DFT results

- blue gold (AuIn₂), point defect Bi_In, on 1 of 16 sublattice sites: r2SCAN near-Fermi-level density of states (DOS, window half-width ≈ 0.4 eV) 0.330 states/eV per atom
- HfIrIn (P6̄2m), neutral point defect V_Hf, pure-element reservoirs, 27-atom supercell: r2SCAN energy of formation 3.3 eV
- SnNi₂Se₃ (P3̄m1): PBEsol volume 18 Å³ per atom
- Zr3Fe (Cmcm): r2SCAN cell length a 3.252 Å, b 10.93 Å, lattice parameter c 8.978 Å; vs experimental value: a = 3.321, b = 10.966, c = 8.825 Å (diffraction, on the paper's own axes)